[hybrid DFT (HSE06)] Al3Cu2 (space group P-3m1), Zn-for-Al substitution (6-fold site), 1 out of 18: mean density of states in a window of roughly ±0.4 eV centred on EF = 0.218 states/eV per atom
[HSE06+D3(BJ)] NbW3S2Se6 (space group Imm2): mean density of states in a window of roughly ±0.4 eV centred on EF = 0.270 states/eV per atom
[HISS] V2In (space group I4/mmm): mean density of states in a window of roughly ±0.4 eV centred on EF = 0.422 states/eV per atom, Hill-averaged shear modulus GH = 101.3 GPa, E_Hill = 250.3 GPa, elastic stiffness coefficient c11 = 276.3 GPa, elastic stiffness coefficient c12 = 135.1 GPa, elastic stiffness coefficient c13 = 97.39 GPa
[DFT (PBEsol)] Ca2Pt7CuP3 (space group I-4m2), neutral Cu interstitial, 26-atom cell: mean density of states in a window of roughly ±0.4 eV centred on EF = 0.421 states/eV per atom
[BEEF-vdW] Al2NiIrMo12 (space group Pmm2) (remark: doubtful: the average over energy may be far from the value at the Fermi level itself, and can even change the other way): mean density of states in a window of roughly ±0.4 eV centred on EF = 0.824 states/eV per atom
[optB88-vdW] SnRhZr (space group P-62c): mean density of states in a window of roughly ±0.4 eV centred on EF = 0.426 states/eV per atom
[OFR2] Pt4SSe5Te2 (space group P1): mean density of states in a window of roughly ±0.4 eV centred on EF = 0.292 states/eV per atom
[BEEF-vdW] L21 AlCo2Nb: mean density of states in a window of roughly ±0.4 eV centred on EF = 0.397 states/eV per atom, spin polarisation in the vicinity of the Fermi level = 46.75 %, maximum local spin moment = 1.043 μB [observed: ordered moment = 0.67 μB (for Co)]
[r²SCAN+D3(BJ)] 6R-TaS2, Nb-for-Ta substitution (site 2 of 2), 1 out of 8: mean density of states in a window of roughly ±0.4 eV centred on EF = 0.502 states/eV per atom
[DFT (PBEsol)] Fe2Ni7 (space group P-62m): mean density of states in a window of roughly ±0.4 eV centred on EF = 1.079 states/eV per atom, spin polarisation in the vicinity of the Fermi level = -48.43 %, maximum local spin moment = 2.660 μB
[optB88-vdW] PtY8Ge3Te4 (space group R-3m): mean density of states in a window of roughly ±0.4 eV centred on EF = 0.439 states/eV per atom
[r²SCAN+rVV10] Fe5Si3 (space group P6_3/mcm), Ir-for-Si substitution, 1 out of 12 (remark: doubtful: the cells may differ in a second way, such as a distortion that only some of them made, so their differences needn't come from the stated change): mean density of states in a window of roughly ±0.4 eV centred on EF = 0.590 states/eV per atom, spin polarisation in the vicinity of the Fermi level = -49.39 %, net spin magnetic moment per cell = 41.72 μB, maximum local spin moment = 2.941 μB
[DFT (r2SCAN)] δ-SnAu (space group P6_3/mmc), Y-for-Au substitution, 1 out of 16: mean density of states in a window of roughly ±0.4 eV centred on EF = 0.369 states/eV per atom
[DFT (PBEsol)] AlZnLa (space group C2/m), neutral C interstitial, cell size N_atoms = 24: mean density of states in a window of roughly ±0.4 eV centred on EF = 0.561 states/eV per atom
[DFT (r2SCAN)] W2As3 (space group C2/m), Ir-for-W substitution (8-fold site), 1 out of 12: mean density of states in a window of roughly ±0.4 eV centred on EF = 0.346 states/eV per atom
[DFT (PBEsol)] W5NbTa2 (space group P2/m): mean density of states in a window of roughly ±0.4 eV centred on EF = 0.546 states/eV per atom, Hill-averaged shear modulus GH = 111.0 GPa, E_Hill = 293.6 GPa, Voigt-Reuss-Hill Poisson ratio ν_VRH = 0.323
[DFT (r2SCAN)] NiTi2ZrSi4 (space group Pm), neutral Zr vacancy, cell size N_atoms = 32: mean density of states in a window of roughly ±0.4 eV centred on EF = 0.532 states/eV per atom
[DFT (LDA)] BiPd4P (space group Cm): mean density of states in a window of roughly ±0.4 eV centred on EF = 0.389 states/eV per atom
[DFT (r2SCAN)] Sn7GeSi6 (space group R3m), Pb-for-Sn substitution (site 6 of 7), 1 out of 21: mean density of states in a window of roughly ±0.4 eV centred on EF = 0.147 states/eV per atom
[DFT (r2SCAN)] Zn2BaGeSi (space group I4mm), La-for-Ba substitution, 1 out of 5: mean density of states in a window of roughly ±0.4 eV centred on EF = 0.212 states/eV per atom
[v2-sregTM] Ag2ZnAsS4 (space group I-4), neutral Zn vacancy, 32-atom cell: mean density of states in a window of roughly ±0.4 eV centred on EF = 0.286 states/eV per atom
[DFT (r2SCAN)] Pd3Au2SnAs2 (space group Cm) (remark: doubtful: it relaxed to a cell whose proportions differ from the given one's by over 8%): mean density of states in a window of roughly ±0.4 eV centred on EF = 0.394 states/eV per atom, ΔE_mix vs. Immm Au5SnAs2 and Immm Pd5SnAs2 = -9.854 meV atom⁻¹
[DFT (r2SCAN)] IrPt7 (space group Fm-3m): mean density of states in a window of roughly ±0.4 eV centred on EF = 1.445 states/eV per atom
[r²SCAN+rVV10] AlGa3Ni3Pd (space group R3), neutral Ga-on-Pd antisite, cell size N_atoms = 32: mean density of states in a window of roughly ±0.4 eV centred on EF = 0.225 states/eV per atom